## ditantalum pentoxide (Cmmm), at 1.5 GPa
LDA results
computed min. direct gap: 2.746 eV
measured: Ta2O5 (Amm2) at ambient pressure: band gap = 4.0 eV (powder, diffuse reflectance)

## β-plumbic oxide (P4$_2$/mnm), [100] axis strained uniaxially by +1.5%
HSE06 results
computed min. direct gap: 0.533 eV
strain energy: 0.659 meV atom⁻¹
tension-positive uniaxial stress: 1.072 GPa

## CsSrBiBr$_6$ (P312)
LDA results
remark: doubtful: it relaxed to a cell whose proportions differ from the given one's by over 8%
computed min. direct gap: 3.275 eV

## Na2LiAsSe4 (I-4)
HSE06 results
computed min. direct gap: 1.904 eV

## pyrochlore lutetium dititanate
r²SCAN+rVV10+SOC results
computed min. direct gap: 3.090 eV

## WMo2S4Te2 (Cm), +2% uniaxial strain along [010], other dimensions held
AK13 results
computed min. direct gap: 1.218 eV

## RbNbO3 (R3m)
LDA results
computed min. direct gap: 3.363 eV

## RbTe (Pbam)
r²SCAN+D3(BJ) results
computed min. direct gap: 1.270 eV

## Cd2Pb2STe3 (P3m1)
r²SCAN+SOC results
computed min. direct gap: 1.144 eV

## delafossite silver aluminium oxide (R$\bar{3}$m), (10$\bar{1}$0) in-plane biaxial strain of +2.4%
r²SCAN results
computed min. direct gap: 2.884 eV

## MgZnSn$_2$O$_6$ (R3)
r²SCAN+rVV10 results
computed min. direct gap: 2.832 eV

## Cd2SeTe (P-4m2), -0.75% uniaxial strain along [001]
PBE0 results
computed min. direct gap: 1.769 eV

## NaInSTe (Cc)
sX-LDA results
computed min. direct gap: 2.038 eV

## Ga$_4$N$_3$P (P$\bar{4}$3m), lattice fixed to that of Al$_4$N$_3$P
r²SCANh results
computed min. direct gap: 0.754 eV

## beta-anhydrous magnesium chloride
DD-RSH-CAM results
computed min. direct gap: 8.746 eV
measured: MgCl2 (R-3m): band gap = 9.2 eV

## La4Sc2O9 (P3m1)
r²SCANh results
computed min. direct gap: 4.537 eV